MgNb2O6 (P42/mnm)
functional: SevenNet-l3i5 (machine-learned potential)
remark: without LO-TO splitting
highest optical phonon frequency at Γ: 815 cm⁻¹
measured: MgNb2O6 (Pbcn): highest zone-centre phonon 906.8 cm⁻¹ (powder, doped, Raman)

Si4GeCSn2 (Pm, monoclinic)
functional: PET-OMat-S (machine-learned potential)
remark: without LO-TO splitting
highest optical phonon frequency at Γ: 617 cm⁻¹

B2 RbCl, +1% (110) biaxial strain
functional: DFT (PBEsol)
remark: without LO-TO splitting
highest optical phonon frequency at Γ: 104 cm⁻¹
measured: RbCl (Fm-3m): highest zone-centre phonon 118 cm⁻¹ (film, far-infrared transmission)

Hf2InS3 (P-3m1)
functional: PET-OMat-S (machine-learned potential)
remark: without LO-TO splitting
highest optical phonon frequency at Γ: 370 cm⁻¹

HfTa2Nb2N5 (I4mm, tetragonal)
functional: SevenNet-0 (machine-learned potential)
remark: without LO-TO splitting
highest optical phonon frequency at Γ: 675 cm⁻¹

MgZnPI (P3m1, trigonal)
functional: DFT (PBE)
remark: without LO-TO splitting
highest optical phonon frequency at Γ: 375 cm⁻¹

ZrTe2, sheet, +3% biaxial strain in its plane
functional: DFT (PBEsol)
remark: without LO-TO splitting
highest optical phonon frequency at Γ: 202 cm⁻¹

Cd6S5Se (P3m1, trigonal)
functional: SevenNet-0 (machine-learned potential)
remark: without LO-TO splitting
highest optical phonon frequency at Γ: 273 cm⁻¹